According to rev-vdW-DF2, C2H2 adsorbed on Ir(111) precovered with 7.8 CH per nm² (1.03 nm² cell) has a q_Bader(ads) of -0.29 e, a work function change upon adsorption, ΔΦ of -0.29 eV and a highest harmonic vibrational frequency of the adsorbate of 3046 cm⁻¹.
At the HISS level, a-InGaZnO₄ (cooled at 270 K/ps) with interstitial H (168-atom supercell, sample 6) (remark: a learned potential made the glass; not checked against measurements) shows a depth of the (+1/-1) level below the conduction band edge with each charge state at its most stable site and only the hydride counted at -1 of -0.71 eV and an energy of the conduction band minimum relative to the (+1/-1) transition level, between each charge state's most favourable site of -0.17 eV.
According to HSE06, Sn on Si's site in α-quartz SiO2 (P3221) (in its lowest form at each charge) (remark: not checked against measurements) has a minimum principal component of the elastic dipole tensor for q = 0 (positive = expansive) of -0.5 eV, a median of the three elastic dipole tensor eigenvalues for the defect with charge 0 (positive when the crystal tends to expand) of 2.6 eV and a largest principal value of the elastic dipole tensor in charge state 0 (positive for lattice expansion) of 5.9 eV.
At the HSE06 level, an interstitial O atom (Oᵢ) in gallium(III) nitride (remark: a lower state may be missing; the host's gap may be too narrow; this method missed its lab check) shows a (0/+) level relative to the valence band maximum of 1.15 eV, a donor ionization energy (0/+) of 2.06 eV, a (2−/0) level relative to the valence band maximum of 2.79 eV and a (2−/0) level's depth below the conduction band minimum of 0.42 eV.
According to r2SCAN+rVV10 with PBEsol's Born charges and ε∞, RP Ba₃Hf₂O₇ (stress-free, space group I4/mmm, the ideal Ruddlesden-Popper cell's axes a ≤ b, single domain at 0 K and fixed strain) has a static εr (E ∥ a) of 31.7, a static dielectric constant along b of 31.7 and a static dielectric tensor component εcc of 20.8.
According to LC-ωPBE-D3(BJ)/SMD//B3LYP-D4, cleavage of the Si–C bond in SiF₃-CH₃, a molecular model of low-k organosilicate glass, by aqueous HF + H₃O⁺ (with 3 extra water molecules treated explicitly, 1 mol L⁻¹ preassembled etchant, via an associative pathway) (remark: this method missed its lab check) has a G(reactant complex) − G(separated reactants) at 25 °C of 32.8 kJ/mol, a ΔG_TS1 relative to the sum of the isolated reactants (Si–F bond making, T = 25 °C) of 56.4 kJ/mol, a relative Gibbs energy of the intermediate adduct (25 °C, separated reactants taken as zero) of 50.6 kJ/mol, a Gibbs energy of the second transition state relative to the separated reactants (Si-O forms, Si-C breaks and H transfer, 25 °C) of 155.3 kJ/mol and a relative Gibbs energy of the post-reaction complex (25 °C, separated reactants as zero) of -39.1 kJ/mol.
According to r2SCAN, H at the Cu/rock-salt TaN coincidence interface (Cu(111) ∥ TaN(111), Ta-terminated) (one solute atom per 0.72 nm², with TaN strained -2.3% and -2.3% to fit a 13:9 surface-cell match at 13.9° rotation) (remark: this method missed its lab check; an idealized interface, with no sites tried inside the TaN; the partner has distorted; the conductor would break within itself first) has a Rice-Wang ΔW_sep per solute, solute retained on the cleaved Cu surface (< 0 embrittling) of -0.15 eV and a ΔW_sep per unit area, solute staying with the Cu slab on separation of -0.03 J m⁻².
According to HSE06, a N dopant on a S site (N(S)) in 2H-molybdenum(IV) sulfide (P6₃/mmc) (remark: may be too deep; not checked against measurements) has an acceptor ionization energy (−/0) of 0.34 eV and a (−/0) level's depth below the conduction band minimum of 1.11 eV.
According to RPBE on rescaled r2SCAN geometries, cleavage through a sheet of Te on Cu sites in the (111) plane of Cu (Fm-3m) (4.52 Te per nm² or 1 per 4 primitive cells of the plane, neutral cell, cut between atomic planes 2.06 Å apart) (remark: not checked against measurements) has a relaxed W_sep (total for the two surfaces) of 0.656 J m⁻².
At the HSE06 ΔSCF on r2SCAN+rVV10 geometries level, Al₂O₃(11̄02) (α phase, hydroxylated, terminal OH: 4.1 nm⁻², bridging OH: 4.1 nm⁻²) (remark: its calibration, in a metal, may not carry over) shows an Al 2p3/2 binding energy (interior line, about 6 Å deep, referenced to the vacuum level, calibrated to one measured line) of 78.89 eV.
At the r2SCAN+rVV10//rev-vdW-DF2 level, the cubic cobalt disilicide (1 1 1) surface (Fm3̄m) (outer planes as cut: Si/Co/Si/Si at depths of 0.0/0.8/1.5/3.1 Å) (remark: not checked against measurements) shows a work function φ of 5.26 eV. When CoSi2 (Fm-3m) is measured, the work function is 4.77 eV (photoemission in ultrahigh vacuum).
At the r2SCAN+rVV10 level, one Xe atom in amorphous silicon oxycarbide with 9% C and no H (modelled as Si42C10O64) (at one cell's bottleneck, in a ring of 6 Si, 1 C and 5 O atoms, centred 1.78 Å from the nearest atom of the undisturbed glass, closest contact Xe to O 2.57 Å) (remark: the glass is a bond-switching model) shows a hop length of 8.2 angstrom, a largest net atomic displacement in the glass network on barrier crossing of 0.1 angstrom, an energy barrier for that single jump from its higher-energy side at coarser settings of 5.97 eV and a migration energy Em for that individual jump from its deeper side, computed with coarser settings of 5.97 eV.